Simulation summary

KFeSe2 (potassium iron selenide) (C2/c, monoclinic), +0.75% biaxial strain in the (001) plane | PBEsol | largest spin moment on one atom: 2.698 μB | energy relative to the unstrained cell: 0.261 meV/atom | mean in-plane stress, positive in tension: 0.283 GPa [experimental value: unstrained KFeSe2 (C2/c): ordered moment = 3 μB (powder, for Fe, neutron diffraction)]
PdZnCr4O8 (palladium zinc chromium oxide) (F-43m, cubic) | PBE+U | largest spin moment on one atom: 2.950 μB
FeCr2O4 (Fd-3m), +2% biaxial strain in the (001) plane | AM05 | largest spin moment on one atom: 3.350 μB
Hf2Mn3Al (P63/mmc) | PBE | largest spin moment on one atom: 0.000 μB
Mn3ZnF8 (P-42m), +2.4% uniaxial strain along [001], other dimensions held | PBEsol | largest spin moment on one atom: 4.466 μB | energy relative to the unstrained cell: 2.472 meV/atom | uniaxial stress, positive in tension: 3.131 GPa
γ-sodium ferrite | r2SCAN | largest spin moment on one atom: 3.870 μB [experimental value: NaFeO2 (β, Pna21): ordered moment = 4.2 μB (for Fe, 290 K)]
Sr3Fe2WO9 (strontium iron tungsten oxide) (P63/mmc, hexagonal) | r2SCAN | largest spin moment on one atom: 4.060 μB
RuCoP3 (ruthenium cobalt phosphide) (P-4c2, tetragonal) | PBE | largest spin moment on one atom: 0.000 μB
rutile-type vanadium(II) fluoride | LDA | largest spin moment on one atom: 3.036 μB
La2TiNbO7 (lanthanum titanium niobium oxide) (Ama2, orthorhombic) | LDA | largest spin moment on one atom: 0.580 μB
Rb2LiVO4 (rubidium lithium vanadium oxide) (Cmc21, orthorhombic) | PBE+U | largest spin moment on one atom: 0.000 μB
Pb3MnV2O9 (Cmcm) | r2SCAN | largest spin moment on one atom: 4.440 μB
NaCoZr2F11 (C2/m) | PBE+U | largest spin moment on one atom: 2.820 μB
Cr4OS3Cl4 (Pmm2) | HSEsol | largest spin moment on one atom: 3.111 μB
Ni2TiO5 (C2/c) | r2SCAN | largest spin moment on one atom: 1.020 μB
Sr4VMn2O10 (I4/mmm) | PBE+U | largest spin moment on one atom: 3.450 μB